DFT results

With r2SCAN meta-GGA, we obtain for Cd1 Hg2 Te5 Zn2 (R3m) a length of lattice vector a of 4.502 Å, a cell parameter along the c axis of 55.74 Å, a calculated density of 6.528 g/cc and an average nearest-neighbour interatomic distance of 2.739 Å.

Calculations on Bi2 O1 S2 (P4/nmm) with HSE06+D3 yield a length of lattice vector a of 3.927 Å, a cell parameter along the c axis of 13.97 Å, a calculated density of 7.678 g/cc, an average nearest-neighbour interatomic distance of 2.488 Å, a minimum first-shell coordination distance d$_{min}$ of O of 2.327 Å and a maximum first-shell bond length around oxygen of 2.327 Å. Experiment gives it a = 3.961, c = 13.808 Å (powder XRD).

With r²SCAN+D3(BJ), we obtain for Hf2 Se4 Te2 Ti1 (C2/m) a length of lattice vector a of 14.69 Å, a cell length b of 3.749 Å, a cell parameter along the c axis of 8.993 Å, a calculated density of 6.862 g/cc, an average nearest-neighbour interatomic distance of 2.657 Å and a conventional unit cell angle β of 107.5 deg.

With r2SCAN meta-GGA, we obtain for Al1 La3 Zn2 (P4/mmm) a length of lattice vector a of 3.731 Å, a cell parameter along the c axis of 11.58 Å, a calculated density of 5.916 g/cc, an average nearest-neighbour interatomic distance of 3.259 Å and an average nearest-neighbor distance around Al (CN = 8) of 3.299 Å.

Calculations on Ge2S3Se (P1) with r²SCAN+D3(BJ) yield a length of lattice vector a of 5.878 Å, a cell length b of 5.930 Å, a cell parameter along the c axis of 6.417 Å, a calculated density of 3.313 g/cc, an average nearest-neighbour interatomic distance of 2.252 Å and an average nearest-neighbor distance around Ge (CN = 4) of 2.263 Å.

Calculations on Sr2SnO4 (Cmce) with r2SCAN meta-GGA yield a length of lattice vector a of 5.717 Å, a cell length b of 12.53 Å, a cell parameter along the c axis of 5.808 Å, a calculated density of 5.713 g/cc and an average nearest-neighbour interatomic distance of 2.155 Å.

Calculations on F6 Li1 Tl1 Zr1 (P312) (-1.5% equibiaxial strain in (0001)) with r2SCAN meta-GGA yield a length of lattice vector a of 5.333 Å, a cell parameter along the c axis of 6.145 Å, a calculated density of 4.569 g/cc, an average nearest-neighbour interatomic distance of 2.102 Å, a minimum first-shell coordination distance d$_{min}$ of F of 2.014 Å and a maximum first-shell bond length around fluorine of 2.019 Å.

Calculations on rhombohedral KNbO3 (R3m) (+2% biaxial strain in the (0001) plane) with r2SCAN meta-GGA yield a length of lattice vector a of 5.794 Å, a cell parameter along the c axis of 6.920 Å, a calculated density of 4.457 g/cc, an average nearest-neighbour interatomic distance of 2.062 Å, a minimum first-shell coordination distance d$_{min}$ of O of 1.887 Å and a maximum first-shell bond length around oxygen of 2.190 Å. Experimentally, unstrained KNbO3 (Amm2) has a density of 4.59 g/cm³ (298 K).

With r2SCAN meta-GGA, we obtain for Ag1 Pd1 Y2 (P4/mmm) (+1% equibiaxial strain in (110)) a length of lattice vector a of 3.547 Å, a cell parameter along the c axis of 7.263 Å, a calculated density of 7.126 g/cc, an average nearest-neighbour interatomic distance of 3.048 Å, a minimum first-shell coordination distance d$_{min}$ of Ag of 3.136 Å and a maximum first-shell bond length around silver of 3.632 Å.

With r2SCAN meta-GGA, we obtain for scheelite-type BaWO$_{4}$ (I4$_{1}$/a) a length of lattice vector a of 5.653 Å, a cell parameter along the c axis of 12.66 Å, a calculated density of 6.324 g/cc, an average nearest-neighbour interatomic distance of 1.952 Å and an average nearest-neighbor distance around Ba (CN = 8) of 2.764 Å. Experiment gives it a = 5.614, c = 12.715 Å (tetragonal) and a density of 6.4 g/cm³ (tetragonal).

Calculations on As1 Ga3 In2 Sb4 (Imm2) with r2SCAN meta-GGA yield a length of lattice vector a of 4.383 Å, a cell length b of 4.395 Å, a cell parameter along the c axis of 31.15 Å, a calculated density of 5.539 g/cc and an average nearest-neighbour interatomic distance of 2.654 Å.

Calculations on Hf1 S5 Se1 Sn2 (Cm) (uniaxial strain ∥ [001]: -1.5%) with r²SCAN+D3(BJ) yield a length of lattice vector a of 13.69 Å, a cell length b of 3.672 Å, a cell parameter along the c axis of 8.673 Å, a calculated density of 5.164 g/cc, an average nearest-neighbour interatomic distance of 2.562 Å and a minimum first-shell coordination distance d$_{min}$ of S of 2.522 Å.

Calculations on Al1 B3 Ga2 N2 P4 (Cm) (+0.75% equibiaxial strain in (001)) with HSE06 hybrid DFT yield a length of lattice vector a of 17.54 Å, a cell length b of 3.321 Å, a cell parameter along the c axis of 5.784 Å, a calculated density of 3.670 g/cc, an average nearest-neighbour interatomic distance of 1.873 Å and a minimum first-shell coordination distance d$_{min}$ of Al of 2.210 Å.

Calculations on Mo2 S5 Te1 W1 (Cm) with r²SCAN+D3(BJ) yield a length of lattice vector a of 13.02 Å, a cell length b of 3.229 Å, a cell parameter along the c axis of 9.921 Å, a calculated density of 6.323 g/cc, an average nearest-neighbour interatomic distance of 2.432 Å and a conventional unit cell angle β of 123.3 deg.

Calculations on Ti2ZnCl4 (C2/m) (at 2 GPa) with r²SCAN+rVV10 yield a length of lattice vector a of 16.48 Å, a cell length b of 3.151 Å, a cell parameter along the c axis of 5.778 Å, a calculated density of 3.353 g/cc, an average nearest-neighbour interatomic distance of 2.543 Å and a mean distance between the zinc site and the 10 closest atoms of 3.411 Å.

Calculations on Ca1 Cu4 Ni1 (P$\bar{6}$m2) with r2SCAN meta-GGA yield a length of lattice vector a of 4.998 Å, a cell parameter along the c axis of 3.977 Å, a calculated density of 6.813 g/cc and an average nearest-neighbour interatomic distance of 2.526 Å.

Calculations on MgTiN2 (R-3m) (+2% biaxial strain in the (0001) plane) with HSE06 hybrid DFT yield a length of lattice vector a of 3.058 Å, a cell parameter along the c axis of 14.80 Å, a calculated density of 4.164 g/cc, an average nearest-neighbour interatomic distance of 2.123 Å, a minimum first-shell coordination distance d$_{min}$ of Ti of 2.090 Å and a maximum first-shell bond length around titanium of 2.090 Å.

Calculations on Mg3 N3 W1 (Cmcm) with r2SCAN meta-GGA yield a length of lattice vector a of 8.421 Å, a cell length b of 8.607 Å, a cell parameter along the c axis of 4.435 Å, a calculated density of 6.173 g/cc and an average nearest-neighbour interatomic distance of 2.030 Å.

Calculations on half-Heusler ScAuSn (under 6 GPa) with DFT (PBEsol) yield a length of lattice vector a of 6.304 Å, a calculated density of 9.560 g/cc, an average nearest-neighbour interatomic distance of 2.730 Å, a minimum first-shell coordination distance d$_{min}$ of Au of 2.730 Å, a maximum first-shell bond length around gold of 2.730 Å and a relative change in volume ΔV/V$_{0}$ of -5.049 %. When ScAuSn (MgAgAs type, F-43m) at ambient pressure is measured, a = 6.422 Å (X-ray powder diffraction).

Calculations on Pt1 S6 Sn2 (C2/m) with rVV10 yield a length of lattice vector a of 12.95 Å, a cell length b of 3.707 Å, a cell parameter along the c axis of 8.446 Å, a calculated density of 5.218 g/cc, an average nearest-neighbour interatomic distance of 2.512 Å and a conventional unit cell angle β of 101.2 deg.

With r2SCAN meta-GGA, we obtain for ordered ZnS$_{0.25}$Se$_{0.75}$ (P3m1) (-1% equibiaxial strain in (0001)) a length of lattice vector a of 3.912 Å, a cell parameter along the c axis of 13.06 Å, a calculated density of 5.090 g/cc, an average nearest-neighbour interatomic distance of 2.395 Å, a minimum first-shell coordination distance d$_{min}$ of S of 2.334 Å and a maximum first-shell bond length around sulfur of 2.372 Å.

Calculations on Cs1 Cu1 Po1 (P4/nmm) with r2SCAN meta-GGA yield a length of lattice vector a of 4.937 Å, a cell parameter along the c axis of 8.539 Å, a calculated density of 6.470 g/cc, an average nearest-neighbour interatomic distance of 3.136 Å and an average nearest-neighbor distance around Cu (CN = 4) of 2.827 Å.

Calculations on Ga1 Zn2 Zr1 (P4/mmm) with r2SCAN meta-GGA yield a length of lattice vector a of 3.987 Å, a cell parameter along the c axis of 4.126 Å, a calculated density of 7.386 g/cc and an average nearest-neighbour interatomic distance of 2.819 Å.

Calculations on Si2 Sn1 (P3m1) with r2SCAN meta-GGA yield a length of lattice vector a of 4.116 Å, a cell parameter along the c axis of 10.11 Å, a calculated density of 3.916 g/cc, an average nearest-neighbour interatomic distance of 2.471 Å, a minimum first-shell coordination distance d$_{min}$ of Sn of 2.552 Å and a maximum first-shell bond length around tin of 2.609 Å.